First-principles data

1. pyrargyrite (Ag3SbS3) (space group R3c), at 1 GPa: DFT-PBE (remark: without LO-TO splitting) highest Γ-point phonon frequency 323 cm^-1 [lab value: Ag3SbS3 (R3c) at ambient pressure: highest zone-centre phonon = 322 cm⁻¹ (powder, 77 K, infrared absorption)]
2. Co3Pd4Ni3 (space group Cm): DFT (r2SCAN) magnetic moment per atom 0.96 μB/atom